Calculated properties

revPBE predicts that the (1 0 0) surface plane of Co2ZrSi2 (cobalt zirconium silicide) [#139] (7.4 Å thick) has an electronic density of states near the Fermi level (within about 0.2 eV) of 1.059 states/eV per atom.
MACE-MPA-0 (machine-learned potential) predicts that an atomically thin sheet of CoFeSeTe [#25] (1 layer thick) (remark: doubtful: it includes the strain energy of another functional's geometry) has a formation energy of -0.15 eV per atom.
GGA-PBEsol gives Ni substituting for In in ordered In0.5Ga0.5Te [#166] (1-in-7 replacement) an energy of substitution of 0.65 eV.
GGA-PBE predicts that a neutral Ni-on-Zr antisite in cubic Laves phase Ni2Zr (supercell of 24 atoms, under nickel-rich conditions) has a defect formation energy of -1.67 eV.
PBE+D3 predicts that Zn3Ba3As2TeO14 [#150] has a CBM effective mass of 0.48 m_0.
PBE+D3 predicts that F substituting for O (site 1 of 2) in SrCa2Cu3O6 (strontium calcium copper oxide) [#10] (1-in-12 replacement) has an electronic density of states near the Fermi level (within about 0.4 eV) of 0.182 states/eV per atom.
r²SCAN+rVV10 gives the (1 1 1) surface plane of antifluorite Ir2P (9.7 Å thick) an E_vac − EF of 5.09 eV.
LDA gives the (001) surface of LiZn [Fd-3m] (7.4 Å film) an electronic density of states near the Fermi level (within about 0.2 eV) of 0.494 states/eV per atom.
r²SCAN predicts that a neutral vacant C site in rock-salt NbC [#225] (supercell of 32 atoms) has an average nearest-neighbor outward relaxation at the defect site of 0.117 Å and a largest atomic shift in the host crystal of 0.117 Å.
GGA-PBEsol predicts that Cl substituting for B (next to 4 Hf and 2 Ta) in HfTaB2 [P4/mmm] (1 in 16) (remark: doubtful) has an energy of substitution of -0.96 eV.
GGA-PBE gives the (110) surface of Sc2Ta2GaAs [F222] (4.5 Å film) a specific surface energy of 1.52 J m-2.
PBE+D3(BJ) gives an atomically thin sheet of VSnS4 (vanadium tin sulfide) [#12] (layer count 2) a magnetic moment of 0.12 Bohr magnetons per atom.
r²SCAN predicts that an atomically thin sheet of ordered Hf0.5Zr0.5STe [#6] (layer count 2) (remark: doubtful: the k-mesh, or the interpolation on it, may be too coarse) has an electronic density of states near the Fermi level (within about 0.2 eV) of 0.146 states/eV per atom.
MACE-MPA-0 (machine-learned potential) gives MgSiO3 [C2/m] a bulk modulus of 124 GPa. In the lab, MgSiO3 (akimotoite) shows a bulk modulus of 212 GPa (adiabatic).
r²SCAN predicts that a neutral vacant Nb site in HfZrNbN3 (hafnium zirconium niobium nitride) [#107] (supercell of 30 atoms) (remark: doubtful) has an electronic density of states near the Fermi level (within about 0.4 eV) of 0.246 states/eV per atom.
GGA-PBE gives ordered Mg2Sn0.5Si0.5O4 [#10] a unit-cell parameter a of 5.124 Å, a cell parameter along the b axis of 2.973 Å and a lattice parameter c of 9.482 Å.
GGA-PBE predicts that Ag has a volume per atom of 17.9 Å3/atom. When it is measured, the volume is 17.05 Å³/atom (293 K, diffraction).
LDA predicts that the (10-10) surface plane of W2Mo intermetallic [#164] (3.8 Å thick) has an average nearest-neighbor distance ⟨dNN⟩ of 2.460 Å, a height difference between the highest and lowest nuclei in the film of 2.229 Å and a shortest interatomic contact of 2.358 Å.
HSE06@PBE gives the (1 0 0) surface plane of LaSi2TaO8 [#119] (3.4 Å thick) an E_vac − E_CBM of 4.16 eV.
GGA-PBE predicts that a neutral interstitial O atom in ordered Na0.5K0.5Cl [#166] (supercell of 28 atoms) has a largest atomic shift in the host crystal of 0.548 Å.
rev-vdW-DF2 gives a neutral vacant N site (site 3 of 4) in AlB3N4 [#6] (supercell of 32 atoms) a total magnetic moment per cell of 1 μ_B and a highest spin moment of any atom of 0.155 μ_B.
PET-MAD-S 1.6 (machine-learned potential) gives SnCN2H5I2Br [#6] a formation energy of -0.45 eV per atom.
GGA-PBE gives the (1 1 1) surface plane of Si (H-terminated 12.6 Å slab) an E_vac − E_CBM of 3.82 eV.
LDA predicts that L11 AgSbTe2 has an electronic density of states near the Fermi level (within about 0.4 eV) of 0.258 states/eV per atom.